Formula  Symmetry  Case  Functional  Remark  Result  observed
ZrHfO4  Cmmm  -  HSE06@PBE  -  calculated smallest valence-to-conduction band gap at the same k-point 5.545 eV  -
ordered GaSe0.75S0.25  #156  -  PBE+D3(BJ)  -  length of lattice vector a 3.738 Å; length of lattice vector c 15.85 Å; theoretical density 4.745 g cm⁻³; average nearest-neighbor distance ⟨dNN⟩ 2.445 Å  -
barium copper sulfur fluoride  #129  -  RPBE  -  calculated VBM–CBM gap 1.6 eV  band gap = 3.2 eV (optical measurement)
InBNP  #160  -  PET-MAD-S 1.6 (machine-learned potential)  -  lowest Γ-point phonon frequency excluding acoustic modes (imaginary reported as negative) 138.3 cm^-1  -
face-centered cubic tin  -  -  rVV10  -  average volume per atom 29 Å³ per atom  Sn (I41/amd): volume = 27.06 Å³/atom (298 K, diffraction)
Na2SnWO6  R-3  -0.75% biaxial strain in the (0001) plane  HSE06@PBE  -  calculated smallest valence-to-conduction band gap at the same k-point 4.951 eV  -
NdAlGe  #109  -  DFT (LDA)  -  average volume per atom 21 Å³ per atom  -
ordered Ge0.5Si0.5O2  #173  -  PBE0@PBE  -  calculated smallest valence-to-conduction band gap at the same k-point 6.965 eV  -
WMo2S6  -  sheet  revPBE  -  CBM depth below vacuum 3.9 eV  -
zinc-blende silicon carbide  -  uniaxial [001] strain of -0.5%  PET-OMAD-S (machine-learned potential)  -  lowest Γ-point phonon frequency excluding acoustic modes (imaginary reported as negative) 782.6 cm^-1  -
gallium(III) sulfide  #44  -  WC  -  calculated smallest valence-to-conduction band gap at the same k-point 1.420 eV  Ga2S3 (Cc): band gap = 3.2 eV
ZnMnSeS  P3m1  +1.6% biaxial strain in the (0001) plane  PBE+U  -  highest spin moment of any atom 4.588 μB  -
Au2In2SeS3  #5  -  DFT (r2SCAN)  -  bulk modulus K 23 GPa  -
ordered Zr0.4Ti0.6N  #166  under biaxial strain of +0.5% in the (0001) plane  PET-MAD-S 1.6 (machine-learned potential)  -  E_strain 0.648 meV/atom; average in-plane normal stress (+ tensile, − compressive) 1.930 GPa  -
wurtzite aluminum antimonide  #186  (0001) in-plane biaxial strain of +2.4%, no out-of-plane cell relaxation  PBE+D4  -  calculated smallest valence-to-conduction band gap at the same k-point 0.751 eV  unstrained AlSb (zincblende, F-43m): smallest direct gap = 2.39 eV (at zone centre, extrapolated to 0 K)
gallium bismuthide  #194  -  MACE-MPA-0 (machine-learned potential)  doubtful: it relaxed to a cell whose proportions differ from the given one's by over 8%  average volume per atom 27 Å³ per atom  -